r2SCAN run on ordered Mg0.5Zn0.5HfO3 (R3), +1% biaxial strain in the (11-20) plane, other dimensions held finished: ⟨d_NN⟩ = 2.027 Å, shortest center-to-vertex distance in the O coordination polyhedron = 2.014 Å, distance from O to its farthest first-shell neighbor = 2.428 Å
WC run on Nb2Pt2S4Te3Se, sheet (remark: doubtful) finished: work function φ = 4.52 eV
r2SCAN run on PdSi (P213) finished: DOS within ~0.2 eV of E_F = 0.288 states/eV per atom
PBE run on Mo2Fe (Fmmm), +3% uniaxial strain along [001] (remark: doubtful) finished: total magnetic moment per atom = 0.72 Bohr magnetons per atom
PBE run on SnZnCd (P-6m2), at 8 GPa finished: cell length a = 4.843 Å, lattice parameter c = 8.853 Å, crystal density = 8.215 g/cm^3, ⟨d_NN⟩ = 2.805 Å, avg. 1NN shell distance (Sn site) = 2.994 Å
r2SCAN run on cubic perovskite CsCaBr3 (Pm-3m), at 6 GPa finished: average volume per atom = 31.3 Å³/atom
PET-OMat-S (machine-learned potential) run on WTiK2O6 (P4/mmm) finished: average volume per atom = 12.6 Å³/atom
PBEsol run on L10 PtFe, +1.5% biaxial strain in the (001) plane finished: average volume per atom = 13.6 Å³/atom [observed: unstrained PtFe (P4/mmm): volume 13.70 Å³/atom (diffraction)]
rSCAN run on InGa3Al3N7 (Cm) finished: calculated E_g^dir = 2.256 eV
PBE run on CuSbTe2 (R3m), at 4 GPa finished: crystal density = 7.467 g/cm^3, ⟨d_NN⟩ = 2.778 Å, shortest center-to-vertex distance in the Cu coordination polyhedron = 2.653 Å, distance from Cu to its farthest first-shell neighbor = 2.786 Å, volumetric change = -24.84 %
PET-OMAD-S (machine-learned potential) run on SnWO5 (I4mm) (remark: without LO-TO splitting) finished: top zone-centre optical mode = 1009 cm⁻¹
PBE+D3(BJ) run on alpha-SnO (P4/nmm), +0.8% biaxial strain in the (001) plane finished: average volume per atom = 17.7 Å³/atom [observed: unstrained SnO (P4/nmm): volume 17.46 Å³/atom (diffraction)]
SevenNet-l3i5 (machine-learned potential) run on MoSi2-type CuHf2 (I4/mmm), +1.6% biaxial strain in the (001) plane finished: average volume per atom = 18.9 Å³/atom [observed: unstrained CuHf2 (I4/mmm): volume 18.64 Å³/atom (diffraction)]
PET-MAD-S 1.6 (machine-learned potential) run on V2H (I41/amd), +2% biaxial strain in the (100) plane, other dimensions held finished: energy relative to the unstrained structure = 9.892 meV per atom, mean in-plane stress σ_∥ (positive = tensile) = 8.186 GPa
rev-vdW-DF2 run on Ta2Si4C5 (R-3m) (remark: doubtful: it includes the strain energy of another functional's geometry) finished: heat of formation = -0.05 eV atom⁻¹
HSE06@PBE run on KHP2O6 (R32) finished: calculated E_g^dir = 2.070 eV
PET-OMat-S (machine-learned potential) run on WNbAs2P2 (Cm), +3% uniaxial strain along [001], other dimensions held finished: energy relative to the unstrained structure = 11.49 meV per atom, longitudinal stress in uniaxial tension (+) or compression (−) = 7.244 GPa
HSE06 run on SnTiBa2O6 (P4/mmm), -2.4% biaxial strain in the (100) plane, other dimensions held finished: calculated bandgap = 3.39 eV
MACE-MPA-0 (machine-learned potential) run on ordered Mg0.5Zn0.5GeO3 (R3) finished: bulk elastic modulus = 159 GPa
PBEsol run on LuMnCo (Imma) (remark: not the ground state) finished: heat of formation = -0.17 eV atom⁻¹
r2SCAN run on Al6P2As3Sb (Cm) finished: average volume per atom = 23.0 Å³/atom
PBE run on Ta3Al5 (Pmmm), +2.4% biaxial strain in the (010) plane finished: average volume per atom = 16.8 Å³/atom
rev-vdW-DF2 run on ReSSe (P-3m1), +1% biaxial strain in the (0001) plane finished: DOS within ~0.2 eV of E_F = 0.650 states/eV per atom
PBEsol run on NbTaRuCo5 (Pmm2) finished: DOS within ~0.2 eV of E_F = 1.007 states/eV per atom
PET-OMAD-S+D3(BJ) (machine-learned potential) run on ordered InSe0.5S0.5 (P-3m1) finished: lowest optical phonon frequency at Γ (imaginary shown as negative) = 23.37 cm⁻¹
r2SCAN+rVV10 run on Ba2ZrTiO6 (P4/mmm) (remark: doubtful: it includes the strain energy of another functional's geometry) finished: heat of formation = -3.56 eV atom⁻¹
PBE run on SnTiPbSrO6 (R3m), -0.75% uniaxial strain along [0001] finished: energy relative to the unstrained structure = 0.495 meV per atom, longitudinal stress in uniaxial tension (+) or compression (−) = -1.403 GPa
r2SCAN run on trigonal Te finished: stiffness matrix element C33 = 60.32 GPa, stiffness matrix element C44 = 24.15 GPa, Poisson's ratio (Voigt–Reuss–Hill average) = 0.218, speed of sound (longitudinal, polycrystalline) = 2.319 km/s, speed of sound (shear waves, polycrystal) = 1.393 km/s, Debye temperature (elastic) = 138.7 K [observed: C33 72.2 GPa (single crystal, 295 K, sound velocity), C44 31.2 GPa (trigonal, single crystal), Poisson's ratio 0.33 (hexagonal), longitudinal speed of sound 2610 m/s, transverse speed of sound 1.41 km/s (polycrystal, 98% dense, ultrasonic pulse-echo), Debye temperature 152 K (calorimetric, limit T to 0 K)]
PBE run on wurtzite GaN (P63mc) finished: stiffness matrix element C33 = 356.9 GPa, stiffness matrix element C44 = 89.30 GPa, Poisson's ratio (Voigt–Reuss–Hill average) = 0.248, H_V (empirical estimate) = 15.73 GPa, speed of sound (longitudinal, polycrystalline) = 7.256 km/s, speed of sound (shear waves, polycrystal) = 4.197 km/s [observed: C33 398 GPa (single crystal, 300 K), C44 101 GPa (wurtzite), Poisson's ratio 0.18 (single crystal, 298 K), Knoop hardness 10.8 GPa (wurtzite, 300 K), longitudinal speed of sound 7.8 km/s (from the single-crystal elastic constants), transverse speed of sound 4.44 km/s (from the single-crystal elastic constants)]
PBEsol run on ZnCd5S5Se (P3m1) finished: hole conductivity effective mass (directional harmonic mean) = 0.356 m_e
GW (G₀W₀@PBE) run on w-BN (P63mc), +0.8% biaxial strain in the (11-20) plane finished: calculated bandgap = 6.68 eV [observed: unstrained BN (phase not stated): band gap 6.4 eV (300 K, indirect)]
PET-OMAD-S (machine-learned potential) run on InSb (Pmmn) finished: average volume per atom = 26.6 Å³/atom [observed: InSb (F-43m): volume 33.85 Å³/atom (diffraction)]